Computed values

With OFR2, we obtain for orthorhombic CoPt$_2$Cu (Pmmm, #47) a mean atomic volume of 13.2 Å^3/atom.

With PBEsol, we obtain for orthorhombic CoNiCuSn (Pmmm, #47) a calculated energy gap of 0.00 eV.

With r2SCAN, we obtain for tetragonal Mg$_2$GeSe$_4$ (I-42m, #121) a lowest optical-branch frequency at the BZ center (negative for an imaginary mode) of 65.49 cm-1, a ⟨ε$_∞$⟩ of 4.889, a polarization-averaged long-wavelength refractive index of 2.211 and a birefringence Δn (n$_e$ − n$_o$) of 0.032.

With SG4, we obtain for monoclinic InGa$_2$P$_2$Sb (Cm, #8) an E$_{form}$ of -0.11 eV per atom.

Calculations on Ba2SrCdS4 (P2/m) with PBEsol yield a mean atomic volume of 27.2 Å^3/atom.

With PBEsol, we obtain for orthorhombic WTa$_5$C$_6$ (C222, #21) (remark: without LO-TO splitting) a highest Γ-point phonon frequency of 738 cm-1.

In the lab, unstrained CaO (Fm-3m) shows a highest zone-centre phonon of 295 cm⁻¹ (infrared dielectric response). Calculations on B1 CaO (strained +3% in shear between [110] and [001]) with PBEsol (remark: without LO-TO splitting) yield a highest Γ-point phonon frequency of 275 cm-1.

With GAM, we obtain for monoclinic CdGeAsSb (Cc, #9) (remark: without LO-TO splitting) a highest Γ-point phonon frequency of 220 cm-1.

With evGW0@r2SCAN, we obtain for monoclinic SrSbS$_2$Cl (C2/m, #12) a calculated energy gap of 2.76 eV.

With PBEsol, we obtain for orthorhombic Ga$_4$NAs$_3$ (Amm2, #38) (lattice fixed to that of Al$_4$NAs$_3$) (remark: without LO-TO splitting) a highest Γ-point phonon frequency of 491 cm-1.

With HSE06, we obtain for beta-MoB (Cmcm, #63) ((001) plane strained biaxially by +1.6%) a lowest optical-branch frequency at the BZ center (negative for an imaginary mode) of 176.6 cm-1.

With PBEsol, we obtain for hexagonal CsZnP (P6$_3$/mmc, #194) (remark: doubtful) a static relative permittivity of 13.8.

With HSE06+D3, we obtain for hexagonal BI$_3$ (P6$_3$/m, #176) (remark: without LO-TO splitting) a highest Γ-point phonon frequency of 707 cm-1.

Calculations on tetragonal CsNaMg$_2$As$_2$ (P4mm, #99) (lattice fixed to that of CsNaMg$_2$P$_2$) with HSE06 yield a calculated minimum vertical band gap of 1.615 eV.

Calculations on HfIrCuIn (F-43m) with AM05 yield an electronic DOS in a window of about ±0.2 eV centered on the Fermi energy of 0.593 states/eV per atom and a Fermi velocity averaged over the Fermi surface of 4.415 10⁵ m/s.

Calculations on hexagonal TaAu$_3$ (P-6m2, #187) with r2SCAN yield a resistivity ρ at 300 K of 15.8 μΩ-cm.